DFT results

Calculations on AuTa2(100) (space group Fmmm) (film thickness 9.1 Å) with DFT-r2SCAN yield a work function φ of 4.02 eV.

Calculations on Mn2Cr3V3 (space group Pmmm) with DFT-PBEsol yield a DOS within ~0.4 eV of EF of 0.623 states/eV per atom.

Calculations on the (100) surface of CaMgPt2Al (space group I-4m2) (8.2 Å film) with DFT-r2SCAN yield an average nearest-neighbor distance of 2.601 Å, a geometric slab thickness excluding atomic radii of 6.576 Å and a shortest interatomic distance d_min of 2.442 Å.

Calculations on a Hg dopant on a Zn site (Hg_Zn) in ZnBeSi2As4 (space group I-4) (1 of 4 replaced) with PBEsol+D3(BJ) yield a computed largest energy gap near the Fermi level of 0.998 eV and a computed E_LUMO − E_HOMO of 0.998 eV.

Calculations on Pd2CaSiP (space group I4mm) with DFT (LDA) yield a DOS within ~0.2 eV of EF of 0.447 states/eV per atom.

With DFT (LDA), we obtain for ordered Zn0.1Cd0.1Hg0.8S0.4Se0.6 (space group C222) (remark: doubtful: it includes the strain energy of another functional's geometry) a formation enthalpy of -0.35 eV atom⁻¹.

Calculations on neutral interstitial Mg (Mg_i) in Cd5MgS2Te4 (space group Cm) (24-atom supercell) with GW (G0W0@r2SCAN) yield a computed largest energy gap near the Fermi level of 1.232 eV and a computed E_LUMO − E_HOMO of 1.232 eV.

With DFT-r2SCAN, we obtain for a neutral Ru-on-V antisite in VRu3Si2 (space group P4/mmm) (24-atom cell) a maximum host-atom displacement Δr_max of 0.201 Å.

Calculations on a neutral vacancy on the La sublattice (V_La) in Ga7AuLa2 (space group P-4m2) (30 atoms per supercell, pure elements as reference) with DFT-PBEsol yield a formation energy of 3.65 eV.

Calculations on Li2KAs (space group R-3m) with PET-OMat-S (machine-learned potential) yield a c44 of 6.94 GPa and a νH of 0.194.

With DFT-PBEsol, we obtain for Ni3Co3Cr2S8 (space group F222) a DOS within ~0.4 eV of EF of 0.803 states/eV per atom, a spin polarization near EF of -3.05 %, a maximum atom-resolved spin moment of 0.859 μ_B and a ΔH_mix relative to CrNi3S4 (P-43m) and CrCo3S4 (P-43m) of 3.276 meV/atom.

Calculations on a Zn dopant on a Ga site (Zn_Ga) (site 1 of 4) in AlGa2AsSb2 (space group Pm) (1 of 8 replaced) with r2SCAN+D3(BJ)-ATM yield a computed E_LUMO − E_HOMO of 0.000 eV.

Calculations on Pb substituting for B (site 2 of 5) in MgB7 (space group C2/m) (1 in 56) with r2SCAN+SOC yield an energy of substitution of 7.10 eV.

With DFT-HSE06, we obtain for neutral interstitial Cu (Cu_i) in Cu8CaAs4 (space group I4/m) (26 atoms per supercell, pure elements as reference) (remark: doubtful: it includes the strain energy of another functional's geometry) a formation energy of 0.76 eV.

Calculations on Zr2Ag3PdSn2 (space group Pn-3m) with MACE-MPA-0 (machine-learned potential) yield a shear modulus (VRH average) of 18.76 GPa, an aggregate Young's modulus Y (VRH) of 53.35 GPa, an ω_max(Γ) of the simulation cell of 190.9 cm-1 and a νH of 0.422.

Experiment gives Ag2TbSi2 (I4/mmm) a = 4.13, c = 10.722 Å (diffraction). Calculations on Ag2TbSi2 (space group I4/mmm) with DFT-PBEsol yield a unit-cell edge length a of 4.102 Å and a c of 10.65 Å.